formula  space group  case  theory  mean atomic volume [A^3/atom]  measured
LaHf₅N₄  No. 12  -  PET-OMat-S (machine-learned potential)  15.4  -
Pb₂NiF₆  No. 164  -  PBEsol+U  12.8  -
TiNbCu₄Al₂  No. 123  -  DFT-PBEsol  13.5  -
YZn₄In  No. 65  -  DFT-r2SCAN  18.2  -
CaPdSi  No. 14  -  MACE-MPA-0 (machine-learned potential)  19.9  -
CoMn₂Ni₆  No. 12  -  SevenNet-0 (machine-learned potential)  11.1  -
MnS₆F₂  No. 12  without spin polarization  rev-vdW-DF2  16.9  -
C₉H₇N₅  No. 2  under 1.5 GPa  r²SCAN+D3(BJ)  9.1  C9H7N5 (P-1) at ambient pressure: volume = 10.68 Å³/atom (293 K, diffraction)
Pt₃Ni₅Ge₃Si₅  No. 8  under 6 GPa  DFT-PBEsol  13.1  -
Ba₂LaNbO₆  No. 12  uniaxial strain ∥ [010]: +1.5%  DFT-r2SCAN  16.3  unstrained Ba2LaNbO6 (C2/m): volume = 16.10 Å³/atom (diffraction)
Y6AsBi3Sb2  C2  +1.5% uniaxial strain along [100]  DFT-PBEsol  28.7  -
BaCrF₆  No. 166  without spin polarization  DFT-r2SCAN  13.8  BaCrF6 (R-3m): volume = 13.83 Å³/atom (diffraction)
ordered Hf₀.₂₅Zr₀.₅Ti₀.₂₅O₂  No. 21  ε_biax = -3% in the (010) plane  MACE-MPA-0 (machine-learned potential)  13.7  -
Ti₂P  No. 62  -  PET-OMat-S (machine-learned potential)  14.8  Ti2P (P-62m): volume = 14.75 Å³/atom (diffraction)
Mg2NiAg  Fm-3m  -  DFT-PBEsol  15.7  -
ZrTaSiGe  No. 47  -  DFT-r2SCAN  17.4  -
Hf₂CoRh  No. 123  -  DFT-r2SCAN  16.2  -
Co₅Pd₂  No. 71  without spin polarization  DFT-PBEsol  11.3  -
CoMgIn3  Pm-3m  -  DFT-r2SCAN  23.8  -
LiCuAl₂Se₂S₂  No. 5  -  r²SCAN-L  20.4  -
Ba₂CuAgSb₂  No. 187  -  DFT-r2SCAN  30.7  -
NaSr₂Pb₂B₃N₆  No. 69  -  revTPSS  15.4  -
InSnBi  Pnma  +1% biaxial strain in the (010) plane  DFT-r2SCAN  29.8  -
Sc₆BC  No. 10  ε_biax = -1.6% in the (001) plane  PET-MAD-S 1.6 (machine-learned potential)  20.0  -